- Al1 Ga1 In4 N6 in Cm: GFN1-xTB (tight binding) bulk modulus B 83 GPa
- Nb1 V1 in Pm-3m: DFT (PBE) bulk modulus B 175 GPa; vs measured: Nb1 V1 (alloy, Im-3m): bulk modulus 153.8 GPa (from elastic constants measured by in-situ neutron diffraction)
- Mg3ZnSe4 in R-3m: PET-OMat-S (machine-learned potential) bulk modulus B 60 GPa
- Al1 K1 O6 Zr2 in Fm-3m: MACE-MPA-0 (machine-learned potential) bulk modulus B 138 GPa
- Al6 As6 Ga1 P1 in Cm: GFN1-xTB (tight binding) bulk modulus B 66 GPa
- LiHgC12 in P6/mmm: DFT (PBEsol) bulk modulus B 95 GPa
- Cd1 Se4 V2 in Fd-3m: MACE-MPA-0 (machine-learned potential) bulk modulus B 67 GPa
- Al1 Ga2 P2 Sb1 in P3m1: DFT (PBEsol) bulk modulus B 70 GPa
- Cd1 S5 Zn4 in R3m: PET-MAD-S 1.6 (machine-learned potential) bulk modulus B 71 GPa
- CoCu2 in P-3m1: EAM (force field) bulk modulus B 133 GPa
- YHfCo11 in Imm2: PET-OMat-S (machine-learned potential) bulk modulus B 151 GPa
- N4 Ta1 V2 Zr1 in R-3m: PET-OMAD-S (machine-learned potential) bulk modulus B 280 GPa
- Co1 Mg1 O2 in R-3m: rigid-ion Morse (force field) bulk modulus B 164 GPa
- Nb6 Pb1 Sn1 in Pm-3: PET-OMAD-S (machine-learned potential) bulk modulus B 152 GPa
- As3 Bi1 In3 P1 in Amm2: PET-MAD-S 1.6 (machine-learned potential) bulk modulus B 52 GPa
- O2 Ti1 in Pnma: PET-OMAD-S (machine-learned potential) bulk modulus B 34 GPa; vs measured: O2 Ti1 (rutile, P42/mnm): bulk modulus 210.6 GPa (298 K, Reuss value from single-crystal elastic constants)
- Al4 As2 P1 Sb1 in P3m1: DFT (PBEsol) bulk modulus B 69 GPa
- Ca1 Nb2 O6 Sr1 in P4/mmm: DFT (PBEsol) bulk modulus B 191 GPa
- Cr4C3N in Pm-3m: DFT (PBEsol) (remark: not the ground state) bulk modulus B 286 GPa
- Mo2 Nb1 Si4 Ti1 in Pmm2: PET-MAD-S 1.6 (machine-learned potential) bulk modulus B 167 GPa
- Mo1 Nb1 P4 Ta2 in P3m1: PET-OMat-S (machine-learned potential) bulk modulus B 195 GPa
- Hf1 O4 V1 in Pc: PET-OMat-S (machine-learned potential) bulk modulus B 202 GPa
- Al2 Ge1 Hf1 O6 in P4/mmm: DFT (PBE) bulk modulus B 201 GPa
- Li2ScTaTe4 in P2/m: PET-OMAD-S (machine-learned potential) bulk modulus B 44 GPa
- Ga7As6Sb in R3m: PET-OMAD-S (machine-learned potential) bulk modulus B 60 GPa
- C15 SrPt₂, in the unit cell of BaPt₂: DFT (PBEsol) bulk modulus B 105 GPa
- Co3 Li2 O8 Ta1 in R-3m: MACE-MPA-0 (machine-learned potential) bulk modulus B 84 GPa
- C2 Si1 Ta1 in R3m: PET-OMat-S (machine-learned potential) bulk modulus B 193 GPa
- Pt1 S2 Se2 Ti1 in Pm: PBE+D3(BJ) bulk modulus B 46 GPa
- Au10 K1 Y1 in P6/mmm: PET-OMAD-S (machine-learned potential) bulk modulus B 118 GPa
- Ge1 Mg1 N2 in R-3m: vdW-DF-C09 bulk modulus B 185 GPa
- Ag2 Au1 In3 Sn2 in Pm: SevenNet-l3i5 (machine-learned potential) bulk modulus B 42 GPa